Computed values

orthorhombic SrPbHfTiO6 [Pmm2, orthorhombic], ε_[100] = -2.4%, uniaxial | B3LYP | calculated lowest direct bandgap 4.717 eV
orthorhombic InGa2PAs2 [Imm2, orthorhombic], biaxial ε_∥ = -1%, (001) plane | DFT-LDA | calculated lowest direct bandgap 0.331 eV
Cd4SSeTe2 [Pm] | PW91 | calculated lowest direct bandgap 0.163 eV
triclinic YTaBr7Cl [P1, triclinic], biaxial ε_∥ = -2.4%, (100) plane | optB88-vdW | calculated lowest direct bandgap 1.551 eV
orthorhombic HfSn2GeO8 [Pmmm, orthorhombic], biaxial ε_∥ = +1.6%, (100) plane | PBE0@PBE | calculated lowest direct bandgap 3.600 eV
orthorhombic TiZrO4 [Cmmm, orthorhombic] | HSE | calculated lowest direct bandgap 3.831 eV [experimental value: TiZrO4 (alloy, Pbcn): band gap 3.65 eV (diffuse reflectance at room temperature)]
trigonal CdHgS2 [P3m1, trigonal] | PBE0@PBE | calculated lowest direct bandgap 1.677 eV
orthorhombic Li8SiGeO8 [Amm2, orthorhombic], ε_[010] = -0.8%, uniaxial | HSE06@PBE | calculated lowest direct bandgap 6.530 eV
tetragonal CsPbBr2Cl [P4/mmm, tetragonal], biaxial ε_∥ = -1%, (110) plane | GGA-PBEsol | calculated lowest direct bandgap 1.143 eV [experimental value: unstrained CsPbBr2Cl (alloy, Pnma): band gap 2.59 eV]
CuPt-ordered GaInAs2 | r2SCAN+D3(BJ) | calculated lowest direct bandgap 0.170 eV [experimental value: Ga0.5In0.5As (alloy, F-43m): band gap 0.81 eV]
Si | GFN1-xTB (tight binding) | calculated lowest direct bandgap 1.198 eV [experimental value: smallest direct gap 3.48 eV]
RbNaLi2O2 [Pmn21] | PBE+D4 | calculated lowest direct bandgap 1.696 eV